{"formula": "GeTiO4", "sg": "F-43m", "case": "on the lattice of GeSiO4", "xc": "r2SCAN meta-GGA", "electron effective mass m* [mₑ]": 0.71}
{"formula": "ZrTaSi4", "sg": "P2, #3", "xc": "DFT (PBEsol)", "ΔEf [eV per atom]": -0.62}
{"formula": "Hf4Al2CO", "sg": "P-3m1, #164", "xc": "MACE-MPA-0 (machine-learned potential)", "elastic stiffness constant C44 [GPa]": 97.85}
{"formula": "PdNiSi2", "sg": "Pmn21", "case": "-2.4% uniaxial strain along [010]", "xc": "DFT (PBEsol)", "remark": "doubtful: the k-mesh, or the interpolation on it, may be too coarse", "average DOS within approximately ±0.2 eV of the Fermi level [states/eV per atom]": 0.246}
{"formula": "InAu2PbSn2", "sg": "R3m, #160", "xc": "DFT (PBEsol)", "ΔEf [eV per atom]": -0.15}
{"formula": "wurtzite cadmium selenide", "xc": "PBE+D4", "electron effective mass m* [mₑ]": 0.06, "experimental value": "electron mass 0.13 m_e (mean value)"}
{"formula": "RuCoAl2", "sg": "P4/mmm, #123", "xc": "DFT (PBE)", "V/N [Å^3/atom]": 12.7}
{"formula": "Ca3AsPO8", "sg": "R3m, #160", "xc": "DFT (PBE)", "electron effective mass m* [mₑ]": 0.51}
{"formula": "Ag3Pt3Si2", "sg": "Pmmm, #47", "xc": "MACE-MPA-0 (machine-learned potential)", "ΔEf [eV per atom]": -0.07}
{"formula": "In3Sn", "sg": "Pmmn, #59", "xc": "MS2", "average DOS within approximately ±0.2 eV of the Fermi level [states/eV per atom]": 0.510}
{"formula": "BaCrSb2", "sg": "I4/mmm, #139", "case": "ε_[100] = +2.4%, uniaxial", "xc": "r2SCAN meta-GGA", "total magnetic moment per atom [μB/atom]": 0.00}
{"formula": "InNaO", "sg": "P4/mmm", "xc": "DFT (PBEsol)", "V/N [Å^3/atom]": 16.6}
{"formula": "ZnSiSb2", "sg": "P3m1", "case": "+3.6% uniaxial strain along [0001]", "xc": "DFT (PBE)", "V/N [Å^3/atom]": 29.3}
{"formula": "B2 cobalt aluminide", "xc": "DFT (PBE)", "elastic stiffness constant C44 [GPa]": 142.8, "polycrystalline Poisson's ratio ν (Hill average)": 0.244, "aggregate compressional wave velocity VP [km s⁻¹]": 7.293, "transverse sound velocity vt of the polycrystalline aggregate [km s⁻¹]": 4.246, "Debye temperature (elastic) [K]": 619.5, "experimental value": "Debye temperature 630 K (calorimetric, adiabatic low-temperature calorimetry)"}
{"formula": "RhCoCuAl", "sg": "F-43m, #216", "xc": "MACE-MPA-0 (machine-learned potential)", "incompressibility [GPa]": 176}
{"formula": "Ta3VS10", "sg": "Pmm2, #25", "case": "P = 1 GPa", "xc": "DFT (PBE)", "computed energy gap [eV]": 0.00}